DFT results

DFT-HSE06 gives silicon ditelluride (SiTe₂) (I4̄2d, No. 122) (-1.6% strain applied along the [001] axis) a calculated lowest direct bandgap of 2.238 eV.
rVV10 gives Pt₃S₅Se (R3, No. 146) a calculated lowest direct bandgap of 0.616 eV.
PBEsol0 gives Lu4Se3O4 (Amm2) (remark: doubtful: the k-mesh, or the interpolation on it, may be too coarse) a calculated lowest direct bandgap of 2.583 eV.
GW (G₀W₀@r2SCAN) predicts that ordered Hf₀.₂Ti₀.₈S₂ (C2/m, No. 12) (+1.6% biaxial strain parallel to (001), zero out-of-plane strain) has a calculated lowest direct bandgap of 1.271 eV.
DD-r2SCANH predicts that ordered In₀.₅Al₀.₅P₀.₇₅As₀.₂₅ (P4̄m2, No. 115) (+3% strain along the [110] axis, no transverse cell relaxation) has a calculated lowest direct bandgap of 2.014 eV.
CAM-B3LYP gives CdBe4S2Se3 (Imm2) a calculated lowest direct bandgap of 6.044 eV.
DFT-HSE06 gives AlHPRb (P6₃mc, No. 186) a calculated lowest direct bandgap of 3.451 eV.
DFT-HSE06 gives GeO₄Ti (P2₁/c, No. 14) a calculated lowest direct bandgap of 3.222 eV.
DFT-HSE06 gives BBrMg₂N₂ (C2/c, No. 15) a calculated lowest direct bandgap of 5.099 eV.
DFT-HSE06 predicts that double antiperovskite I₂Na₆OS has a calculated lowest direct bandgap of 3.415 eV.
HSEsol gives Ba2LaTaO6 (R-3) (-3% biaxial strain in the (0001) plane, other dimensions held) a calculated lowest direct bandgap of 5.337 eV.
DFT-r2SCAN predicts that BaCd₂Cs₂Se₄ (C2/m, No. 12) (+3.6% strain applied along the [100] axis) has a calculated lowest direct bandgap of 1.895 eV.
rVV10 gives AgAsCO (P2₁/m, No. 11) a calculated lowest direct bandgap of 1.538 eV.
HSEsol predicts that wurtzite zinc telluride (P6₃mc, No. 186) (+0.75% biaxial strain parallel to (101̄0)) has a calculated lowest direct bandgap of 2.030 eV. Measurements on ZnTe (P63mc) find a band gap of 2.3 eV (nanostructure, micro-photoluminescence of single nanowires at room temperature).
mTASK predicts that BaO₉Si₄ (C2, No. 5) (fixed PbSi₄O₉ cell) has a calculated lowest direct bandgap of 7.978 eV.
DFT-HSE06 predicts that ordered Mg₀.₅Cd₀.₂₅Zn₀.₂₅O (R3m, No. 160) has a calculated lowest direct bandgap of 3.102 eV.
B3PW91 gives Y2O2Te (I4/mmm) (-1.6% biaxial strain in the (110) plane) a calculated lowest direct bandgap of 3.509 eV.
DFT-PBEsol predicts that ordered MgS₀.₂₅Se₀.₇₅ (Pm3̄m, No. 221) (-1.5% strain along the [001] axis, no transverse cell relaxation) has a calculated lowest direct bandgap of 1.883 eV.
DFT-HSE06 predicts that As₂B₃Sb (P3m1, No. 156) has a calculated lowest direct bandgap of 2.298 eV.
DFT-HSE06 predicts that AlAs₃BIn (Cm, No. 8) has a calculated lowest direct bandgap of 1.228 eV.
RS-DDH predicts that AlGa₆N₇ (R3m, No. 160) has a calculated lowest direct bandgap of 3.466 eV.
DFT (LDA) gives AlGa₂In₃N₆ (Pmm2, No. 25) a calculated lowest direct bandgap of 0.701 eV.
DFT (LDA) gives Ga4Te3Se3 (P1) (at 8 GPa) a calculated lowest direct bandgap of 0.820 eV.
DFT-HSE06 gives InGaPAs (P3m1) (+1.6% biaxial strain in the (10-10) plane, other dimensions held) a calculated lowest direct bandgap of 0.577 eV, an energy difference ΔE with respect to the unstrained lattice of 6.402 meV per atom and a mean in-plane normal stress in the tension-positive convention of 2.543 GPa.
r2SCAN+D3(BJ) predicts that NaPSn (P6₃mc, No. 186) has a calculated lowest direct bandgap of 1.642 eV.
TPSSh predicts that GeO₅Sr₃ (P4̄3m, No. 215) has a calculated lowest direct bandgap of 3.493 eV.
HSE06+D3(BJ) gives HfSSe₇Sn₃ (P3m1, No. 156) a calculated lowest direct bandgap of 1.608 eV, a harmonic mean of the directional hole effective masses of 0.577 m0, a G_H of 26.19 GPa, a Hill Young's modulus E_H of 64.83 GPa, an elastic constant C11 of 126.8 GPa and an elastic constant C12 of 31.43 GPa.
GW (G₀W₀@PBEsol) gives dinitrogen oxide (N₂O) (Pnma, No. 62) (under 1 GPa) a calculated lowest direct bandgap of 10.36 eV.
DFT-HSE06 gives AuCsKP (Ama2, No. 40) a calculated lowest direct bandgap of 1.688 eV and a harmonic mean of the directional hole effective masses of 2.501 m0.
r2SCAN-L predicts that Ba₃Ga₃Ge₂O₁₄Sb (P321, No. 150) has a calculated lowest direct bandgap of 3.532 eV.
LAK gives Na₂RbS₆Sc₃ (Cm, No. 8) (fixed RbNa₂Sc₃Se₆ cell) (remark: doubtful: a control may not isolate what it is meant to, or may not be quite as described) a calculated lowest direct bandgap of 2.862 eV.
r2SCANh gives O₆Sn₂Ti (P3̄1m, No. 162) a calculated lowest direct bandgap of 3.874 eV.